Simulation summary

CdFeO₂ (Pmmm)
functional: MACE-MPA-0 (machine-learned potential)
remark: doubtful
volume per atom: 12.3 A^3/atom

hexagonal close-packed titanium
functional: EAM (force field)
volume per atom: 17.7 A^3/atom
experiment: volume 17.66 Å³/atom (diffraction)

PbTi₂GeO₆ (P4mm)
functional: PBEsol
volume per atom: 12.9 A^3/atom

dinickel germanide (P6₃/mmc), -1% (0001) biaxial strain
functional: PET-MAD-S 1.6 (machine-learned potential)
volume per atom: 11.3 A^3/atom

BaSrHf₂O₆ (P4/mmm)
functional: PBEsol
electron band mass: 0.46 m₀

BiPd (P63/mmc)
functional: r2SCAN
mass per unit volume: 11.53 g/cm³
avg. NN distance rNN: 2.853 Å
unit cell dimension a: 4.265 Å
cell length c: 5.768 Å
minimum Pd–neighbor distance d_min: 2.853 Å
experiment: density 11.88 g/cm³ (sobolevskite, X-ray density), a = 4.23, c = 5.69 Å (sobolevskite)

V₃Sn₂O₉ (Cc)
functional: PBE+U
volume per atom: 14.8 A^3/atom

IrCo₂ (P3m1), +1% axial strain in the [11̄00] direction
functional: MACE-MPA-0 (machine-learned potential)
volume per atom: 12.5 A^3/atom